Calculated properties

| Compound | Symmetry | System | Method | Remark | Result | expt. |
|---|---|---|---|---|---|---|
| tetragonal La2FeAlO6 | P4/mmm | P = 12 GPa | PBE | - | volume 10.7 Å^3/atom | - |
| tetragonal ZrTi3O8 | P-4m2 | - | optB88-vdW | - | m_e* 0.70 m_0 | - |
| NbTa5IrPt | Pmm2 | +2% biaxial strain in the (100) plane | r²SCAN | - | cell parameter a 5.111 Å; b 5.269 Å; lattice parameter c 5.240 Å; density 16.30 g cm⁻³; ⟨d_NN⟩ 2.660 Å; minimum first-shell distance around Ta 2.549 Å | - |
| BiCl3 | - | sheet | HSE06@PBE | - | calculated E_g (direct) 4.348 eV | - |
| hexagonal MgZn2O3 | P6_3mc | P = 12 GPa | rSCAN | - | volume 11.0 Å^3/atom | - |
| trigonal In3AlGa2As6 | P31m | - | PBE | - | volume 26.6 Å^3/atom | - |
| rhombohedral Cu2AgAl2 | R-3m | - | EAM (force field) | without LO-TO splitting | highest Γ-point phonon frequency 258 cm⁻¹ | - |
| In6Se5S | - | sheet, +2% biaxial strain in its plane | PBE | doubtful | directional harmonic mean hole mass ⟨1/m_h*⟩⁻¹ 2.620 m_0 | - |
| rhombohedral Ge2C3 | R3m | P = 2 GPa | rVV10 | - | volume change -2.311 % | - |
| IrCoSi2 | P21 | -1.2% uniaxial strain along [001] | PBEsol | - | longest Ir–neighbour distance in the first coordination sphere 2.881 Å; average lateral strain 0.453 % | - |
| rhombohedral PrSc3B4O12 | R32 | - | HSE06 | - | calculated bandgap 5.13 eV | - |
| rhombohedral InGa2AlO6 | R3 | - | SevenNet-0 (machine-learned potential) | - | volume 10.5 Å^3/atom | - |
| GaTe | - | 2D sheet, +6% in-plane biaxial strain | PBEsol | - | lowest optical phonon frequency at Γ (imaginary shown as negative) 46.46 cm⁻¹ | - |
| monoclinic WMoO6 | P2_1 | (001) biaxial strain, ε_∥ = +2%, ε_⊥ = 0 | PBE | - | E_strain 3.745 meV/atom; avg. in-plane stress (+ = tension) 2.030 GPa | - |
| tetragonal Nb2Cr2CN | P4mm | -3% uniaxial deformation along [100] | PET-OMAD-S (machine-learned potential) | - | volume 11.0 Å^3/atom | - |
| orthorhombic FeNi2 | Cmmm | (100) in-plane biaxial strain of +0.75% | PBE | - | volume 11.2 Å^3/atom | - |
| rhombohedral Zr4MoN5 | R-3m | - | MACE-MPA-0 (machine-learned potential) | without LO-TO splitting | highest Γ-point phonon frequency 458 cm⁻¹ | - |
| orthorhombic TiSi | Cmmm | +1% uniaxial deformation along [001] | PBE | - | cell parameter a 3.630 Å; b 4.196 Å; lattice parameter c 3.839 Å; density 4.313 g cm⁻³; ⟨d_NN⟩ 2.642 Å; minimum first-shell distance around Si 2.642 Å | unstrained TiSi (Pnma): density 4.21 g/cm³ (X-ray) |
| rhombohedral RuNiGe4 | R-3m | -1% uniaxial deformation along [11-20] | PBEsol | - | DOS near E_F (about ±0.2 eV) 0.484 states/eV per atom; E_strain 0.304 meV/atom; uniaxial stress σ (positive in tension) -0.671 GPa | - |
| tetragonal KLaSn2O6 | P4/mmm | (001) biaxial strain, ε_∥ = +2.4%, ε_⊥ = 0 | vdW-DF-cx | - | calculated E_g (direct) 1.551 eV | - |
| orthorhombic ZrHf3Si4 | Pmmm | - | PBEsol | - | DOS near E_F (about ±0.2 eV) 0.434 states/eV per atom | - |
| 6H-CdI2 | P-3m1 | - | HSE06@PBE | - | calculated bandgap 2.98 eV | CdI2 (P63mc): band gap 3.47 eV (an indirect gap, at an unstated temperature, from the absorption edge) |
| rhombohedral Pb2HfTiO6 | R3m | - | PBEsol+U | - | calculated bandgap 2.66 eV | - |
| rhombohedral Ga6N5As | R32 | - | rVV10 | without LO-TO splitting | highest Γ-point phonon frequency 838 cm⁻¹ | - |
| orthorhombic Ti4CN3 | Cmmm | - | r²SCAN | - | cell parameter a 6.033 Å; b 8.526 Å; lattice parameter c 3.010 Å; density 5.266 g cm⁻³; ⟨d_NN⟩ 2.121 Å | - |
| monoclinic PbSn9 | C2 | - | PBEsol | - | ΔE_f -0.01 eV/atom | - |
| rhombohedral InAlO3 | R-3c | - | GW (G0W0 from PBE) | - | calculated bandgap 3.65 eV | - |
| rhombohedral GaAlO3 | R3 | - | LDA | - | calculated bandgap 3.93 eV | GaAlO3 (alloy, R-3c): band gap 6.45 eV (film, XPS energy-loss onset) |
| W2Si3C5 | I-4m2 | - | r²SCAN | - | calculated bandgap 0.00 eV | - |
| L11 NiCu | - | (0001) in-plane biaxial strain of -2% | PBEsol | doubtful | net spin moment 0.04 μB/atom | - |
| tetragonal Ba2MgCl4I2 | I4/mmm | - | PBE | - | directional harmonic mean hole mass ⟨1/m_h*⟩⁻¹ 1.466 m_0 | - |
| TlGaSSe | - | 2D sheet | PBE | doubtful | ionisation energy 5.78 eV | - |